First-principles data

SCAN predicts that monoclinic W4S5Se3 in Pm, No. 6 (Pm ordering, 55% unlike pairs) has a computed lowest direct bandgap of 1.358 eV.

SevenNet-l3i5 (machine-learned potential) gives rhombohedral Zr2Hf3Si4N in R3m, No. 160 (remark: doubtful: it relaxed to a cell whose proportions differ from the given one's by over 8%) a shear modulus (VRH average) of 50.07 GPa, a Hill Young's modulus EH of 135.6 GPa, a single-crystal elastic constant C11 of 203.6 GPa, a single-crystal elastic constant C12 of 103.6 GPa, a single-crystal elastic constant C13 of 144.6 GPa and a single-crystal elastic constant C33 of 217.3 GPa.

r2SCAN+D3(BJ) gives AsI3 in R-3 (+2% uniaxial strain along [1-100], other dimensions held) a me* of 0.78 mₑ.

PBE+D3(BJ) gives tetragonal WS3 (tungsten trisulphide) in P-421m, No. 113 a cell volume per atom of 30 Å³/atom.

LDA gives rhombohedral CrIrK6F12 in R-3m, No. 166 a me* of 2.62 mₑ.

PET-OMAD-S (machine-learned potential) gives monoclinic GeSi3C3Sn in C2, No. 5 (remark: without LO-TO splitting) a highest-frequency Γ mode without LO–TO splitting of 790 1/cm.

LDA gives a two-dimensional crystal of SnZrS4 (-1% in-plane uniaxial strain perpendicular to the shortest lattice vector) an IP of 6.6 eV.

Measurements on LiTaO3 (R3c) find a band gap of 4.7 eV. HSE06 gives LiNbO3-type lithium tantalate a computed band gap of 5.2 eV.

Measurements on H4MgO2Cl2 (C2/m) find a volume of 12.65 Å³/atom (298 K, diffraction). PBEsol gives monoclinic H4MgO2Cl2 in C2/m, No. 12 a cell volume per atom of 12 Å³/atom.

r2SCAN+D3(BJ) predicts that rhombohedral ReSTe in R3m, No. 160 (biaxially strained by -1% in the (0001) plane) has a computed band gap of 0.0 eV.

PBE predicts that SiAs2O7 in P63/m (on the lattice of SiP2O7) has a me* of 0.54 mₑ.

In the lab, YOF (R-3m) shows a volume of 13.10 Å³/atom (diffraction). PBEsol predicts that rhombohedral yttrium oxyfluoride has a cell volume per atom of 13 Å³/atom.

Experimentally, InS (Pnnm) has a formation enthalpy of -138.1 kJ/mol, or -0.7157 eV/atom (298.15 K). PBE predicts that orthorhombic InS (indium monosulfide) in Pnnm, No. 58 has a formation energy per atom of -0.5 eV atom⁻¹.

PBEsol gives trigonal MoNbCN in P3m1, No. 156 a formation energy per atom of -0.6 eV atom⁻¹.

PBE gives orthorhombic Ga2V2ZrDy in Amm2, No. 38 a formation energy per atom of -0.2 eV atom⁻¹.

PBEsol gives a two-dimensional crystal of In2TeSe (+1% in-plane uniaxial strain perpendicular to the shortest lattice vector) (remark: without LO-TO splitting) a highest-frequency Γ mode without LO–TO splitting of 211 1/cm.